Y2ScInN4 (R-3m) by PBE (remark: without LO-TO splitting) => highest phonon wavenumber at q = 0 (without LO–TO splitting) 567 cm^-1
Li2AuP (P63/mmc), +1.2% biaxial strain in the (0001) plane by PBEsol (remark: without LO-TO splitting) => highest phonon wavenumber at q = 0 (without LO–TO splitting) 440 cm^-1
Hf3Zr2B4N (R3m) by SevenNet-l3i5 (machine-learned potential) (remark: without LO-TO splitting) => highest phonon wavenumber at q = 0 (without LO–TO splitting) 547 cm^-1
ordered Ge0.25Si0.75 (C2/m, #12), at 4 GPa by r²SCAN (remark: without LO-TO splitting) => highest phonon wavenumber at q = 0 (without LO–TO splitting) 531 cm^-1 [measured: Ge0.25Si0.75 (diamond-type random alloy, Fd-3m): highest zone-centre phonon 502 cm⁻¹ (film, 300 K, Raman scattering)]
rock-salt HfC by PBEsol (remark: without LO-TO splitting) => highest phonon wavenumber at q = 0 (without LO–TO splitting) 450 cm^-1
CoB (Cmcm, #63), -1.2% strain applied along the [100] axis by PET-OMat-S (machine-learned potential) (remark: without LO-TO splitting) => highest phonon wavenumber at q = 0 (without LO–TO splitting) 668 cm^-1
CSi9 (I-4m2, #119) by PET-OMAD-S (machine-learned potential) (remark: without LO-TO splitting) => highest phonon wavenumber at q = 0 (without LO–TO splitting) 579 cm^-1
Ni2RhAl3 (P4/mmm, #123) by PBE (remark: without LO-TO splitting) => highest phonon wavenumber at q = 0 (without LO–TO splitting) 361 cm^-1
ordered AlP0.5As0.25Sb0.25 (Pmm2, #25), -3% equibiaxial strain in (010) by PBEsol (remark: without LO-TO splitting) => highest phonon wavenumber at q = 0 (without LO–TO splitting) 430 cm^-1
AlB2-type ZrB2 (P6/mmm, #191), (0001) in-plane biaxial strain of -3.6%, no out-of-plane cell relaxation by PBE (remark: without LO-TO splitting) => highest phonon wavenumber at q = 0 (without LO–TO splitting) 903 cm^-1
BeZn3S4 (P3m1) by PBEsol (remark: without LO-TO splitting) => highest phonon wavenumber at q = 0 (without LO–TO splitting) 582 cm^-1
BaSc2HfO6 (P4/mmm, #123) by SevenNet-0 (machine-learned potential) (remark: without LO-TO splitting) => highest phonon wavenumber at q = 0 (without LO–TO splitting) 838 cm^-1
ilmenite CdSnO3 (R-3) by PBEsol (remark: without LO-TO splitting) => highest phonon wavenumber at q = 0 (without LO–TO splitting) 596 cm^-1
Al3B3N4P2 (Cm) by PET-OMAD-S (machine-learned potential) (remark: without LO-TO splitting) => highest phonon wavenumber at q = 0 (without LO–TO splitting) 1327 cm^-1
vacancy-ordered double perovskite Rb2SnBr6 (Fm-3m, #225), +1.5% equibiaxial strain in (110) by PBEsol (remark: without LO-TO splitting) => highest phonon wavenumber at q = 0 (without LO–TO splitting) 211 cm^-1
BiTeCl, two-dimensional structure by PBE+D3 (remark: without LO-TO splitting) => highest phonon wavenumber at q = 0 (without LO–TO splitting) 189 cm^-1
ordered Sc0.5In0.25Al0.25N (P4/mmm, #123) by PET-OMat-S+D3(BJ) (machine-learned potential) (remark: without LO-TO splitting) => highest phonon wavenumber at q = 0 (without LO–TO splitting) 754 cm^-1
La2ScAlO6 (P4/mmm), at 7.5 GPa by PBEsol (remark: without LO-TO splitting) => highest phonon wavenumber at q = 0 (without LO–TO splitting) 803 cm^-1
ZnCr2O4 (Fd-3m, #227), -1.2% equibiaxial strain in (001) by MACE-MPA-0 (machine-learned potential) (remark: not the ground state; without LO-TO splitting) => highest phonon wavenumber at q = 0 (without LO–TO splitting) 621 cm^-1 [measured: unstrained ZnCr2O4 (cubic normal spinel, Fd-3m): highest zone-centre phonon 684 cm⁻¹ (powder, 300 K, Raman)]
SiO2 (Fd-3m), +2.4% uniaxial strain along [111] by LDA (remark: without LO-TO splitting) => highest phonon wavenumber at q = 0 (without LO–TO splitting) 1172 cm^-1 [measured: unstrained SiO2 (P42/mnm): highest zone-centre phonon 966.2 cm⁻¹ (Raman)]
Y3TaO7 (Cmmm, #65) by SevenNet-l3i5 (machine-learned potential) (remark: without LO-TO splitting) => highest phonon wavenumber at q = 0 (without LO–TO splitting) 725 cm^-1
CuCd2GaS4 (I-42m, #121), -3.6% equibiaxial strain in (100) by PET-MAD-S 1.6 (machine-learned potential) (remark: without LO-TO splitting) => highest phonon wavenumber at q = 0 (without LO–TO splitting) 338 cm^-1
ordered InP0.5As0.25Sb0.25 (P-4m2, #115), +0.75% equibiaxial strain in (001) by MACE-MPA-0 (machine-learned potential) (remark: without LO-TO splitting) => highest phonon wavenumber at q = 0 (without LO–TO splitting) 292 cm^-1
ordered Cd0.875Hg0.125Te (Cm, #8) by SevenNet-0 (machine-learned potential) (remark: without LO-TO splitting) => highest phonon wavenumber at q = 0 (without LO–TO splitting) 138 cm^-1